According to r²SCAN, CdCuTi2 (space group P4/mmm) has an E_f of -0.06 eV atom⁻¹. According to r²SCAN+rVV10, CoO2H (space group R-3m) has a cell volume per atom of 7.5 Å3/atom. Experiment gives CoO2H (P63/mmc) a volume of 7.77 Å³/atom (diffraction). According to r²SCAN, LuOF (space group R-3m) has a calculated band gap of 5.68 eV. According to PBEsol, ThGeTe (space group I4/mmm) has a net magnetization of 0.00 μ_B/atom.